In the lab, K3GdF6 (P21/c) shows a = 6.376, b = 6.592 Å (single crystal, single-crystal X-ray diffraction, on the paper's own axes). When K3GdF6 [P2_1/c, #14] is calculated with vdW-DF3-opt2, the a is 6.319 angstrom, the unit-cell parameter b is 6.605 angstrom, the c is 10.851 angstrom and the unit-cell angle β is 124.07 °.